Simulation summary

With DFT (PBEsol), we obtain for tetragonal NbAu [P4/mmm] a computed bandgap energy of 0.0 eV.
With HSE06 hybrid DFT, we obtain for orthorhombic K₂PtSb₂ [Cmcm] a computed bandgap energy of 1.1 eV.
With LDA+SOC, we obtain for CaReF6 [R-3m] (on the lattice of SrReF6) a computed bandgap energy of 0.8 eV.
Calculations on cubic Cs₂NaGaH₆ [Fm-3m] with DD-RSH-CAM yield a computed bandgap energy of 3.1 eV.
With M06-2X, we obtain for rhombohedral CsH [R3m] a computed bandgap energy of 5.1 eV. As measured, CsH (Fm-3m) has a band gap of 4.4 eV (at zero pressure).
Calculations on monoclinic WNbGeSi₃ [Cm] with r2SCAN meta-GGA yield a computed bandgap energy of 0.0 eV.
With DD-r2SCANH, we obtain for B3 BeSe (biaxial ε∥ = +3%, (001) plane) a computed bandgap energy of 3.7 eV. Experiment gives unstrained BeSe (F-43m) a band gap of 4.0 eV.
With DFT (PBEsol), we obtain for orthorhombic BaScCuS₃ [Cmcm] a computed bandgap energy of 0.7 eV. Measurements on BaScCuS3 (Cmcm) find a band gap of 2.06 eV (powder, diffuse reflection spectroscopy).
Calculations on Ruddlesden–Popper Sr3Ti2O7 [I4/mmm] (+1.6% biaxial strain in the (001) plane) with r2SCAN meta-GGA yield a computed bandgap energy of 2.2 eV. In the lab, unstrained Sr3Ti2O7 (layered perovskite, I4/mmm) shows a band gap of 3.2 eV.
With rVV10, we obtain for HfRuBr6 [P-31m] a computed bandgap energy of 1.3 eV.
Calculations on monoclinic Rb₂AcYTe₃S [Pm] with DD-RSH-CAM yield a computed bandgap energy of 2.8 eV.
With HSE06 hybrid DFT, we obtain for rhombohedral BeHg₄S₄Te [R3m] a computed bandgap energy of 0.0 eV.
With DD-RSH-CAM, we obtain for tetragonal Na₂TlPSe₄ [I-42m] a computed bandgap energy of 3.3 eV.
With B3PW91, we obtain for RbTlGeCl5Br [Imm2] a computed bandgap energy of 3.4 eV.
With HSE06 hybrid DFT, we obtain for orthorhombic WCu₃ [Pmm2] (cell parameters taken from WAl₃) a computed bandgap energy of 0.0 eV.
With SOGGA, we obtain for monoclinic Rb₂K₂AuICl₂ [P2/m] a computed bandgap energy of 3.1 eV.